Computed values

At the PBEsol level, LiNbO3-type ZnSnO3 in No. 161 shows a cell volume per atom of 11.2 Å³/atom.
At the r2SCAN+D3(BJ)-ATM level, K3InBr4 in I4/mmm shows a cell volume per atom of 35.4 Å³/atom.
At the PET-OMat-S (machine-learned potential) level, Ca1 Ga3 Rh1 in No. 107 shows a cell volume per atom of 19.8 Å³/atom.
According to r²SCAN, Y2Ge2O7 in C2/m has a cell volume per atom of 14.1 Å³/atom. Experiment gives Y2Ge2O7 (P43212) a volume of 13.01 Å³/atom (295 K, diffraction).
According to MACE-MPA-0 (machine-learned potential), Al2 Co1 Ni2 in No. 166 has a cell volume per atom of 12.1 Å³/atom.
According to PBEsol, B1 N1 Sn2 in No. 11 has a cell volume per atom of 15.7 Å³/atom.
At the PBEsol level, RbFeMo2O8 in P-3 (remark: not the ground state) shows a cell volume per atom of 17.4 Å³/atom.
According to PBEsol, Ag3 Al1 Cu1 Ti1 in No. 38 has a cell volume per atom of 15.3 Å³/atom.
At the rMS-RPBEl level, Ag1 Ba1 Te3 Y1 in No. 63 shows a cell volume per atom of 33.3 Å³/atom. Experimentally, it has a volume of 31.42 Å³/atom (diffraction).
According to MACE-MPA-0 (machine-learned potential), Ba4Al3InSn4H4 in P3m1 has a cell volume per atom of 25.0 Å³/atom.
According to TPSS, RbAlSe2 in C2/c has a cell volume per atom of 33.8 Å³/atom.
According to r2SCAN+rVV10, Sc2CrF8 in C2/m has a cell volume per atom of 12.5 Å³/atom.
According to PET-MAD-S 1.6 (machine-learned potential), Be1 Cu3 Se2 Te2 in No. 5 has a cell volume per atom of 21.8 Å³/atom.
According to rVV10, C3 Nb5 Se6 Ta1 in No. 8 has a cell volume per atom of 17.9 Å³/atom.
According to BEEF-vdW, Au1 Pd2 Ta1 in No. 69 has a cell volume per atom of 16.4 Å³/atom.
At the HSE06 level, Au4 Hf1 Hg1 in No. 12 shows a cell volume per atom of 18.8 Å³/atom.
At the AM05 level, Mg2C3 in Pnnm shows a cell volume per atom of 12.5 Å³/atom.
According to SOGGA, BaAl2Si2 in I4/mmm has a cell volume per atom of 20.7 Å³/atom. In the lab, BaAl2Si2 (Pnma) shows a volume of 23.17 Å³/atom (90 K, diffraction).
According to BEEF-vdW, Ge3 Ru8 Si1 in No. 6 has a cell volume per atom of 14.0 Å³/atom.
At the PBEsol level, Li2Mg4Ni2Ag in Cm shows a cell volume per atom of 15.8 Å³/atom.
According to PET-MAD-S 1.6 (machine-learned potential), Au4 Cu1 Pd3 in No. 12 has a cell volume per atom of 15.9 Å³/atom.
At the AM05 level, Mg2ZnV2O8 in C2/m shows a cell volume per atom of 11.1 Å³/atom.
According to r²SCAN, Ca2 In3 Mg1 Zn8 in No. 115 has a cell volume per atom of 19.9 Å³/atom.
At the r²SCAN level, Ge2 Sn1 in No. 74 shows a cell volume per atom of 26.7 Å³/atom.
According to rVV10, Pt4 S3 Se7 V1 in No. 8 has a cell volume per atom of 21.1 Å³/atom.
At the r2SCAN+rVV10+SOC level, YPo in Fm-3m shows a cell volume per atom of 31.3 Å³/atom. In experiments on it, the volume is 30.53 Å³/atom (diffraction).
At the HSEsol level, Al2W5 in R-3m shows a cell volume per atom of 15.3 Å³/atom.
At the r²SCAN level, Hg1 La2 Pd4 Zn3 in No. 21 shows a cell volume per atom of 20.1 Å³/atom.
At the PBEsol level, Cu1 In1 Sn1 in No. 166 shows a cell volume per atom of 21.0 Å³/atom.
At the r2SCAN+D3(BJ)-ATM level, Cd1 K2 O2 in No. 60 shows a cell volume per atom of 18.8 Å³/atom. In experiments on Cd1 K2 O2 (Pbcn), the volume is 19.20 Å³/atom (diffraction).
At the EAM (force field) level, Al1 Pd3 in No. 221 shows a cell volume per atom of 15.2 Å³/atom.
At the HSE06 level, V2 W1 in No. 12 shows a cell volume per atom of 14.0 Å³/atom.